HAlO2 [Pa-3] was studied in PET-OMat-S+D3(BJ) (machine-learned potential), where its longitudinal sound velocity vl (polycrystalline) equals 10.58 km/s, its isotropic aggregate VS equals 6.313 km/s and its Debye temperature (elastic) equals 1097 K. Experimentally, HAlO2 (Pmn21) has a longitudinal speed of sound of 10.04 km/s (single crystal, 295 K, Brillouin scattering) and a transverse speed of sound of 6.41 km/s (single crystal, 295 K, Brillouin scattering).
Within MACE-MPA-0 (machine-learned potential), B2 PdAl [Pm-3m] is found to have a longitudinal sound velocity vl (polycrystalline) of 5.151 km/s, an isotropic aggregate VS of 2.309 km/s and a Debye temperature (elastic) of 319.1 K.